- ZnHg$_2$CdTe$_4$ (Pmm2): PBE mean atomic volume 34.8 Å³ per atom
- NbTaN$_2$ (Imm2): r2SCAN electronic density of states near the Fermi level (within about 0.4 eV) 0.066 states/eV per atom
- Hf$_2$CaSrO$_6$ (Amm2): SevenNet-0 (machine-learned potential) (remark: without LO-TO splitting) highest optical phonon frequency at Γ 696 1/cm
- Na3AsS4 (I-43m): PBE theoretical band gap E$_g$ 1.25 eV
- GeSi$_7$ (Pm), on the lattice of PbSi7: r2SCAN Debye temperature derived from elastic moduli 576.4 K
- Ge$_3$Si$_3$N$_8$ (P$\bar{6}$), -1% uniaxial strain along [11-20]: PET-MAD-S 1.6+D3(BJ) (machine-learned potential) energy difference ΔE with respect to the unstrained lattice 1.012 meV atom⁻¹, tension-positive uniaxial stress -2.776 GPa
- cubic sodium monosulfide, +0.8% biaxial strain in the (001) plane: r2SCAN mean atomic volume 23.0 Å³ per atom; vs experiment: unstrained Na2S (Fm-3m): volume = 23.39 Å³/atom (diffraction)
- AlScIn$_2$N$_4$ (Cm), +1% uniaxial strain along [100]: WC hole eff. mass (directional harmonic avg.) 1.473 m0, energy difference ΔE with respect to the unstrained lattice 0.689 meV atom⁻¹, tension-positive uniaxial stress 1.577 GPa
- Cu3CoN (R3m), on the lattice of Ni3CoN: LDA electronic density of states near the Fermi level (within about 0.2 eV) 0.731 states/eV per atom, maximum site-projected spin moment 0.000 μB
- Zr$_2$SrBaO$_6$ (Amm2): LDA (remark: doubtful: the result may have an error that comes from the set-up or the analysis) electron effective mass m* 0.51 m0
- SnTiCa$_2$O$_6$ (P4mm): SCAN (remark: doubtful) electron effective mass m* 0.73 m0
- Sr2SeSO6 (Pm): PBEsol mean atomic volume 14.5 Å³ per atom